Calculated properties

formula	space group	system	functional	remark	result	experiment
Ag4Nb	C2/m	-	r2SCAN-L	-	electronic DOS in a window of about ±0.4 eV centered on the Fermi energy 0.788 states/eV per atom	-
Pt3Co	P4/nmm	-	r2SCAN+rVV10	-	net spin moment 0.71 μ_B/atom	Co0.25Pt0.75 (Pm-3m): saturation moment per atom 0.7 μB
VZr6Sb2	P-62m	-	r2SCAN+rVV10	-	ΔHf -0.52 eV per atom	-
Cu2CaSe2	P-3m1	-	DFT (r2SCAN)	-	calculated minimum direct band gap 1.174 eV	-
Ba2PtNiS6	Fm-3m	-	SCAN	-	electronic DOS in a window of about ±0.2 eV centered on the Fermi energy 0.986 states/eV per atom	-
In4Se3S2	C2/m	-	DFT (PBEsol)	-	electronic DOS in a window of about ±0.2 eV centered on the Fermi energy 0.245 states/eV per atom	-
Mg4CdS2Se3	Imm2	-	hybrid DFT (HSE06)	doubtful	directional harmonic mean hole mass ⟨1/mh*⟩⁻¹ 0.680 m0	-
La2AsBi	P4/mmm	-	DFT (PBEsol)	-	stiffness matrix element C33 149.9 GPa; stiffness matrix element C44 21.37 GPa; ν_VRH 0.261; longitudinal sound speed in the polycrystalline material 3.823 km/s; shear sound speed (polycrystalline) 2.173 km/s; elastic Debye temperature θD 226.7 K	-
Zn2BaSi	Cmcm	-	hybrid DFT (HSE06)	-	bulk modulus K 47 GPa	-
C10H9BrClNO2	P2_1	at 4 GPa	DFT-LDA	-	average electron effective mass 2.60 m0	-
Y3Pt4As4	Immm	on the lattice of Y3Ni4As4	DFT (PBEsol)	-	calculated bandgap energy 0.00 eV	-
Mo2S3	P2_1/m	-	DFT (r2SCAN)	-	calculated bandgap energy 0.00 eV	-